First-principles data

Crystal & Symmetry & System & Theory & Remark & Result & experiment \\
\hline
ordered Cd0.875Hg0.125Te & Cm, No. 8 & - & DFT-PBEsol & - & length of lattice vector a 15.05 Å; cell length b 9.174 Å; cell parameter along the c axis 7.944 Å; density ρ 6.080 g/cm³; nearest-neighbor distance averaged over all atoms 2.811 Å; conventional unit-cell parameter β 90.00 ° & - \\
CuPt-ordered In0.5Ga0.5Sb & R3m, No. 160 & - & DFT-PBEsol & - & length of lattice vector a 4.467 Å; cell parameter along the c axis 21.94 Å; density ρ 5.624 g/cm³; nearest-neighbor distance averaged over all atoms 2.694 Å; shortest center-to-vertex distance in the In coordination polyhedron 2.777 Å; distance from indium to the furthest atom in its first coordination sphere 2.818 Å & - \\
HgZn2Se3 & Immm, No. 71 & under an applied pressure of 2.5 GPa & DFT-PBEsol & - & length of lattice vector a 3.770 Å; cell length b 5.353 Å; cell parameter along the c axis 11.49 Å; density ρ 8.138 g/cm³; nearest-neighbor distance averaged over all atoms 2.603 Å; shortest center-to-vertex distance in the Se coordination polyhedron 2.567 Å & - \\
scheelite-type zirconium orthosilicate & - & - & DFT-PBEsol & - & length of lattice vector a 4.739 Å; cell parameter along the c axis 10.46 Å; density ρ 5.181 g/cm³; nearest-neighbor distance averaged over all atoms 1.740 Å; shortest center-to-vertex distance in the O coordination polyhedron 1.660 Å; distance from oxygen to the furthest atom in its first coordination sphere 1.660 Å & a = 4.776, c = 10.62 Å (diffraction), density = 5.19 g/cm³ (scheelite type) \\
PtCu4 & Immm, No. 71 & - & DFT-PBEsol & - & length of lattice vector a 2.664 Å; cell length b 3.521 Å; cell parameter along the c axis 12.98 Å; density ρ 12.26 g/cm³; nearest-neighbor distance averaged over all atoms 2.511 Å; shortest center-to-vertex distance in the Pt coordination polyhedron 2.603 Å & - \\
Ta2NbPS10 & Pmm2 & - & DFT-PBEsol & doubtful: the cell's symmetry or starting geometry may have kept it from a lower structure & length of lattice vector a 4.525 Å; cell length b 8.611 Å; cell parameter along the c axis 7.712 Å; density ρ 4.457 g/cm³; nearest-neighbor distance averaged over all atoms 2.283 Å; shortest center-to-vertex distance in the Ta coordination polyhedron 2.236 Å & - \\
La4Y2O9 & C2/m, No. 12 & under an applied pressure of 5 GPa & DFT-PBEsol & - & length of lattice vector a 13.30 Å; cell length b 3.796 Å; cell parameter along the c axis 8.766 Å; density ρ 6.724 g/cm³; nearest-neighbor distance averaged over all atoms 2.297 Å; shortest center-to-vertex distance in the La coordination polyhedron 2.307 Å & - \\
RuPt & P-6m2 & at 8 GPa & DFT (r2SCAN) & - & length of lattice vector a 2.735 Å; cell parameter along the c axis 4.359 Å; density ρ 17.41 g/cm³; nearest-neighbor distance averaged over all atoms 2.692 Å; shortest center-to-vertex distance in the Pt coordination polyhedron 2.692 Å; distance from platinum to the furthest atom in its first coordination sphere 2.735 Å & - \\
MoFeB & Fmmm, No. 69 & (001) plane strained biaxially by +2% & DFT-PBE & - & length of lattice vector a 4.633 Å; cell length b 7.639 Å; cell parameter along the c axis 7.547 Å; density ρ 8.088 g/cm³; nearest-neighbor distance averaged over all atoms 2.300 Å; shortest center-to-vertex distance in the Fe coordination polyhedron 2.300 Å & - \\
CdSnSiGeO7 & P1, No. 1 & +2.4% strain applied along the [010] axis & DFT (r2SCAN) & - & length of lattice vector a 4.718 Å; cell length b 5.618 Å; cell parameter along the c axis 5.490 Å; density ρ 5.331 g/cm³; nearest-neighbor distance averaged over all atoms 1.762 Å; shortest center-to-vertex distance in the O coordination polyhedron 1.613 Å & - \\
FePd2Pt & Pmmm & -1.6% uniaxial strain along [010] & DFT-PBEsol & - & length of lattice vector a 2.715 Å; cell length b 3.765 Å; cell parameter along the c axis 5.494 Å; density ρ 13.71 g/cm³; nearest-neighbor distance averaged over all atoms 2.668 Å; shortest center-to-vertex distance in the Pt coordination polyhedron 2.715 Å & - \\
Nb2ZrO6 & Immm, No. 71 & (001) plane strained biaxially by -2.25% & DFT-PBE & - & length of lattice vector a 3.488 Å; cell length b 4.899 Å; cell parameter along the c axis 10.90 Å; density ρ 6.652 g/cm³; nearest-neighbor distance averaged over all atoms 2.140 Å; shortest center-to-vertex distance in the O coordination polyhedron 2.131 Å & - \\
MgZnO2 & Pmmn & +1.2% uniaxial strain along [001] & DFT (r2SCAN) & - & length of lattice vector a 2.996 Å; cell length b 4.213 Å; cell parameter along the c axis 12.13 Å; density ρ 5.277 g/cm³; nearest-neighbor distance averaged over all atoms 2.105 Å; shortest center-to-vertex distance in the O coordination polyhedron 2.101 Å & - \\
HfMoN2 & P-3m1 & - & DFT (LDA) & - & length of lattice vector a 2.902 Å; cell parameter along the c axis 5.725 Å; density ρ 12.03 g/cm³; nearest-neighbor distance averaged over all atoms 2.187 Å & - \\
WMo2ReS8 & Pmm2, No. 25 & -0.75% strain applied along the [001] axis & PBE+D3(BJ) & - & length of lattice vector a 3.142 Å; cell length b 12.08 Å; cell parameter along the c axis 5.416 Å; density ρ 6.611 g/cm³; nearest-neighbor distance averaged over all atoms 2.392 Å; shortest center-to-vertex distance in the W coordination polyhedron 2.395 Å & - \\
CsCl-type AuZn & - & under an applied pressure of 12 GPa & DFT-PBEsol & - & length of lattice vector a 3.057 Å; density ρ 15.25 g/cm³; nearest-neighbor distance averaged over all atoms 2.647 Å; shortest center-to-vertex distance in the Zn coordination polyhedron 2.647 Å; distance from zinc to the furthest atom in its first coordination sphere 2.647 Å; ΔV/V_0 -6.755 % & AuZn (B2 (CsCl type), Pm-3m) at ambient pressure: a = 3.146 Å \\
ordered In1.25Al0.75NP & P3m1, No. 156 & - & DFT-PBE & - & length of lattice vector a 3.747 Å; cell parameter along the c axis 24.76 Å; density ρ 4.605 g/cm³; nearest-neighbor distance averaged over all atoms 2.219 Å; shortest center-to-vertex distance in the In coordination polyhedron 2.176 Å; distance from indium to the furthest atom in its first coordination sphere 2.466 Å & - \\
ScTaO4 (scandium tantalate) & P-4m2, No. 115 & under an applied pressure of 9 GPa & DFT-PBEsol & - & length of lattice vector a 3.446 Å; cell parameter along the c axis 5.030 Å; density ρ 8.060 g/cm³; nearest-neighbor distance averaged over all atoms 2.005 Å; shortest center-to-vertex distance in the O coordination polyhedron 1.974 Å; distance from oxygen to the furthest atom in its first coordination sphere 2.036 Å & - \\
ordered Ta0.6Nb0.4C & C2/m, No. 12 & - & DFT-PBE & - & length of lattice vector a 10.52 Å; cell length b 3.166 Å; cell parameter along the c axis 7.762 Å; density ρ 11.65 g/cm³; nearest-neighbor distance averaged over all atoms 2.230 Å; conventional unit-cell parameter β 119.5 ° & - \\
ordered Sn0.5Ge0.5Bi2Se4 & - & atomically thin sheet & PBE+D3(BJ) & - & length of lattice vector a 4.090 Å; cell length b 7.080 Å; nearest-neighbor distance averaged over all atoms 2.827 Å; geometric thickness (center to center of the outermost atoms) 10.71 Å & - \\
SrYIr4C4 & F222, No. 22 & under an applied pressure of 4 GPa & DFT-PBEsol & - & length of lattice vector a 6.393 Å; cell length b 9.265 Å; cell parameter along the c axis 9.330 Å; density ρ 11.94 g/cm³; nearest-neighbor distance averaged over all atoms 2.153 Å; shortest center-to-vertex distance in the Ir coordination polyhedron 1.965 Å & - \\
CuGaI4 & I-4, No. 82 & - & DFT-PBEsol & - & length of lattice vector a 6.125 Å; cell parameter along the c axis 11.34 Å; density ρ 5.003 g/cm³; nearest-neighbor distance averaged over all atoms 2.573 Å; shortest center-to-vertex distance in the Cu coordination polyhedron 2.571 Å; distance from copper to the furthest atom in its first coordination sphere 2.571 Å & a = 6.123, c = 11.497 Å (diffraction) \\
Zn2VP2O9 & I4cm, No. 108 & - & PBE+U & - & length of lattice vector a 9.049 Å; cell parameter along the c axis 9.212 Å & a = 8.922, c = 9.038 Å (tetragonal, powder XRD) \\
PbCd5Se6 & P3m1, No. 156 & (0001) plane strained biaxially by +1.2% & DFT-PBE & - & length of lattice vector a 4.463 Å; cell parameter along the c axis 22.14 Å; density ρ 5.403 g/cm³; nearest-neighbor distance averaged over all atoms 2.721 Å; shortest center-to-vertex distance in the Pb coordination polyhedron 2.917 Å; distance from lead to the furthest atom in its first coordination sphere 3.124 Å & - \\
CdPTe3 & C2/m, No. 12 & (001) plane strained biaxially by -4.5% & PBE+D3(BJ) & - & length of lattice vector a 6.669 Å; cell length b 11.56 Å; cell parameter along the c axis 7.556 Å; density ρ 6.250 g/cm³; nearest-neighbor distance averaged over all atoms 2.515 Å; shortest center-to-vertex distance in the Cd coordination polyhedron 2.953 Å & - \\
ordered Li0.5Na0.5Cl0.5Br0.5 & R3m, No. 160 & (0001) plane strained biaxially by -1.5% & DFT-PBE & - & length of lattice vector a 3.893 Å; cell parameter along the c axis 19.75 Å; density ρ 2.792 g/cm³; nearest-neighbor distance averaged over all atoms 2.723 Å; shortest center-to-vertex distance in the Cl coordination polyhedron 2.678 Å; distance from chlorine to the furthest atom in its first coordination sphere 2.804 Å & - \\
WGeSi & I4mm & +3% biaxial strain in the (001) plane & DFT-PBEsol & - & length of lattice vector a 3.355 Å; cell parameter along the c axis 7.923 Å; density ρ 10.60 g/cm³; nearest-neighbor distance averaged over all atoms 2.609 Å; shortest center-to-vertex distance in the Ge coordination polyhedron 2.595 Å; distance from germanium to the furthest atom in its first coordination sphere 2.738 Å & - \\
CrMnP2S6 & C2 & +1% biaxial strain in the (001) plane & rev-vdW-DF2 & - & length of lattice vector a 5.955 Å; cell length b 10.32 Å; cell parameter along the c axis 6.531 Å; density ρ 3.134 g/cm³; nearest-neighbor distance averaged over all atoms 2.159 Å; shortest center-to-vertex distance in the P coordination polyhedron 2.077 Å & - \\
BiVTe4 & Cmmm & at 0.5 GPa & DFT-PBE & - & length of lattice vector a 9.605 Å; cell length b 9.784 Å; cell parameter along the c axis 4.304 Å; density ρ 6.325 g/cm³; nearest-neighbor distance averaged over all atoms 2.757 Å; Bi-site bond length averaged over the 6 nearest neighbours 3.109 Å & - \\
Na2HCl & R-3m, No. 166 & - & DFT-PBEsol & - & length of lattice vector a 3.722 Å; cell parameter along the c axis 18.30 Å; density ρ 1.870 g/cm³; nearest-neighbor distance averaged over all atoms 2.589 Å; shortest center-to-vertex distance in the H coordination polyhedron 2.538 Å; distance from hydrogen to the furthest atom in its first coordination sphere 2.538 Å & - \\
ZrPtGe2 & Pmn21 & - & DFT-PBE & - & length of lattice vector a 4.108 Å; cell length b 6.275 Å; cell parameter along the c axis 5.608 Å; density ρ 9.915 g/cm³; nearest-neighbor distance averaged over all atoms 2.612 Å; shortest center-to-vertex distance in the Ge coordination polyhedron 2.553 Å & - \\
ordered Bi2S0.5Se0.5Te2 & C2/m, No. 12 & - & PBE+D3(BJ) & - & length of lattice vector a 19.90 Å; cell length b 4.272 Å; cell parameter along the c axis 7.398 Å; density ρ 7.758 g/cm³; nearest-neighbor distance averaged over all atoms 3.031 Å; conventional unit-cell parameter β 97.13 ° & - \\